trigonal SnO₂ in P3₂21, no. 154 was studied in DFT-r2SCAN, where its volume equals 17 Å³/atom. Experiment gives SnO2 (P42/mnm) a volume of 11.92 Å³/atom (diffraction).
Within r2SCAN+rVV10, tetragonal Ga₂CuNb in P4/mmm, no. 123 is found to have a density of 8.46 g/cm³, an energy above competing phases of 17 meV/atom, a cohesive energy of 4.57 eV/atom and a states at Fermi level of 0.20 per eV per atom.